TPSS predicts that cubic ReO3 (space group Pm-3m) (+1.5% biaxial strain in the (110) plane) has a mean atomic volume of 13.9 Å³ per atom. Measurements on unstrained ReO3 (Pm-3m) find a volume of 13.02 Å³/atom (diffraction).